crystal; space group; system; experimental value; method; remark; result
Ba2YTaF12; #21; -; -; PET-MAD-S 1.6 (machine-learned potential); -; mean atomic volume 15 Å^3/atom
In6AlP7; I-4m2; -; -; LDA; -; electron effective mass 0.08 m_e
Cs2Ni3P2I2; #42; at a pressure of 2 GPa; -; LDA; -; calculated Eg 0.9 eV
cubic barium metatitanate; #221; [110]–[001] shear strain: +3.6%; -; PBE; -; "energy relative to the unstrained structure 6.218 meV per atom; shear stress 4.248 GPa"
CSi3O8; Fmm2; -; -; SevenNet-l3i5 (machine-learned potential); -; minimum optical phonon frequency ω_min at the Γ point (imaginary modes negative) -165.4 cm⁻¹
PbTiCO; #156; -; -; rev-vdW-DF2; -; mean atomic volume 16 Å^3/atom
In6AlAs7; #119; ε_[110] = -1.5%, uniaxial; -; PBEsol; -; "a-axis length 4.246 Å; unit cell dimension c 42.31 Å; mass density 5.402 g cm⁻³; mean nearest-neighbour (NN) spacing 2.596 Å; shortest center-to-vertex distance in the As coordination polyhedron 2.494 Å; maximum first-shell As–neighbour separation r_max 2.632 Å"
K2SnTe3; #64; -; volume = 36.01 Å³/atom (170 K, diffraction); PET-OMAD-S (machine-learned potential); -; mean atomic volume 35 Å^3/atom
Ti3NbB4; #6; -; -; MACE-MPA-0 (machine-learned potential); without LO-TO splitting; highest-frequency Γ mode without LO–TO splitting 621 cm⁻¹
ordered Hg0.5Zn0.5Te; #156; -; -; LDA; -; ΔEf -0.2 eV/atom
CuAlC2O6; #148; +1.5% biaxial (0001) strain at constant perpendicular cell length; -; PBEsol; -; "mean nearest-neighbour (NN) spacing 1.455 Å; shortest center-to-vertex distance in the Cu coordination polyhedron 2.285 Å; maximum first-shell Cu–neighbour separation r_max 2.285 Å"
Cd6S5Se; #156; -; -; PBEsol; -; "elastic stiffness coefficient c13 43.26 GPa; elastic stiffness coefficient c33 93.95 GPa; elastic stiffness coefficient c44 14.62 GPa; Poisson's ratio (Voigt–Reuss–Hill average) 0.369; vL (polycrystal) 4.078 km s⁻¹; aggregate shear-wave velocity VS 1.860 km s⁻¹"
Mg3Sb2; P-3m1; -; -; PET-OMat-S (machine-learned potential); without LO-TO splitting; highest-frequency Γ mode without LO–TO splitting 238 cm⁻¹
TiWO5; #38; ε = +4.5% along [001], all other strain components zero; -; PET-OMat-S (machine-learned potential); -; "energy relative to the unstrained structure 20.66 meV per atom; stress along the uniaxial loading direction (positive for tension) 10.30 GPa"
GeHf2N4; #6; -; -; PBEsol; -; ΔEf -1.0 eV/atom
Ba3Ti3O8; #12; ε_[100] = -2%, uniaxial; -; PBE; -; mean atomic volume 14 Å^3/atom
LaYSc2O6; #164; +3% biaxial strain parallel to (10-10); -; PBE; -; "unit cell dimension c 12.77 Å; mass density 4.594 g cm⁻³; mean nearest-neighbour (NN) spacing 2.147 Å; shortest center-to-vertex distance in the La coordination polyhedron 2.404 Å; maximum first-shell La–neighbour separation r_max 2.438 Å; strain along the (10-10) plane normal -2.894 %"
MgFeTi4O8; #216; -; -; PBEsol; -; spin polarization near the Fermi level -25.23 %
ordered W0.5Mo0.5S2; -; nanosheet, in-plane εxx = εyy = +1%; -; r2SCAN; -; "energy relative to the unstrained structure 2.867 meV per atom; avg. in-plane σ2D (tension > 0) 1.710 N/m"
MgPbZr2S6; #25; +1% biaxial strain parallel to (100); -; revPBE; doubtful: the cells may differ in a second way, such as a distortion that only some of them made, so their differences needn't come from the stated change; calculated Eg 1.4 eV
MnFe2Co8Ni; #35; -; -; SevenNet-l3i5 (machine-learned potential); -; ΔEf 0.1 eV/atom
fluorite-type nickel disilicide; -; ε_[001] = +3%, uniaxial; -; PET-MAD-S 1.6 (machine-learned potential); without LO-TO splitting; highest-frequency Γ mode without LO–TO splitting 342 cm⁻¹
molybdenum diphosphide (MoP2); #36; -; -; r2SCAN; -; near-Fermi-level density of states (DOS, window half-width ≈ 0.2 eV) 0.159 states/eV per atom
HfSSe; #12; [010]–[100] shear strain: +2.4%; -; PBE+D3(BJ); -; calculated Eg 0.3 eV
yttrium orthoniobate (YNbO4); #13; +2% biaxial (010) strain at constant perpendicular cell length; -; PBEsol; -; "mean nearest-neighbour (NN) spacing 1.984 Å; shortest center-to-vertex distance in the Y coordination polyhedron 2.345 Å; maximum first-shell Y–neighbour separation r_max 2.455 Å"
AuAg3Sn4; #51; -; -; vdW-DF-cx; -; near-Fermi-level density of states (DOS, window half-width ≈ 0.4 eV) 0.361 states/eV per atom
HfZrO4; Pc; +1% uniaxial strain along [001], other dimensions held; -; PBE; -; "mean nearest-neighbour (NN) spacing 2.071 Å; shortest center-to-vertex distance in the Hf coordination polyhedron 2.045 Å; maximum first-shell Hf–neighbour separation r_max 2.309 Å"
wurtzite aluminium nitride; #186; ε_[0001] = -1.6%, uniaxial; AlN (F-43m): highest zone-centre phonon = 646 cm⁻¹ (film, infrared spectroscopic ellipsometry); PBE; without LO-TO splitting; highest-frequency Γ mode without LO–TO splitting 717 cm⁻¹
MgCdSe2; P3m1; -; -; PBEsol; -; θD from elastic constants 200.4 K
Sc3InGa2N6; #156; -3.6% biaxial (0001) strain at constant perpendicular cell length; -; r2SCAN; -; "minimum optical phonon frequency ω_min at the Γ point (imaginary modes negative) 87.69 cm⁻¹; relative permittivity εr (electronic contribution, averaged over directions) 8.194; orientationally averaged refractive index in the long-wavelength limit 2.863"
TaNb3As2Sb2; #25; -; -; SevenNet-l3i5 (machine-learned potential); -; "Voigt–Reuss–Hill shear modulus 48.27 GPa; VRH Young's modulus 131.1 GPa; Poisson's ratio (Voigt–Reuss–Hill average) 0.358; vL (polycrystal) 4.935 km s⁻¹; aggregate shear-wave velocity VS 2.321 km s⁻¹; θD from elastic constants 287.7 K"
rock-salt scandium(III) nitride; -; -; Debye temperature = 721 K; PBEsol; -; "Poisson's ratio (Voigt–Reuss–Hill average) 0.191; vL (polycrystal) 9.978 km s⁻¹; aggregate shear-wave velocity VS 6.164 km s⁻¹; θD from elastic constants 905.1 K"